Calculated properties

formula	space group	functional	remark	E_form [eV/atom]	lab value
tetragonal Al2AsSb	No. 115	vdW-DF-cx	doubtful: it includes the strain energy of another functional's geometry	-0.27	-
monoclinic TaSn3S5TeSe2	No. 6	DFT-LDA	doubtful: it includes the strain energy of another functional's geometry	-0.52	-
tetragonal Sc2SiSe	No. 123	r²SCAN	-	-1.32	-
tetragonal Ba4Mg	No. 87	GGA-PBEsol	-	-0.01	-
orthorhombic TaTiGe2Si2	No. 38	GGA-PBEsol	-	-0.38	-
Ge3Bi2SeTe5	R3m	HSE	doubtful: it includes the strain energy of another functional's geometry	-0.11	-
B2 RhAl	Pm-3m	r²SCAN	-	-1.18	formation enthalpy = -212.7 kJ/mol, or -1.102 eV/atom (powder, direct synthesis calorimetry)
orthorhombic Hf3PbC	No. 63	r²SCAN	-	-0.61	-
trigonal CaSn2	No. 164	SG4	-	-0.47	-
A15 V3As	Pm-3n	r²SCAN	-	-0.53	-
TiRhPdCu	Pmmm	GGA-PBEsol	-	-0.57	-
tetragonal KMg4Sb3	No. 123	r²SCAN	-	-0.60	-
cubic MgSc3O	No. 221	MACE-MPA-0 (machine-learned potential)	-	-1.29	-
trigonal Ag2Ga3	No. 164	RPA@r²SCAN	-	0.11	-
Zr2PdAl3	R-3m	r²SCAN+D3(BJ)-ATM	-	-0.75	-
orthorhombic PbHg2ZnS4	No. 25	SCAN	doubtful: it includes the strain energy of another functional's geometry	-0.43	-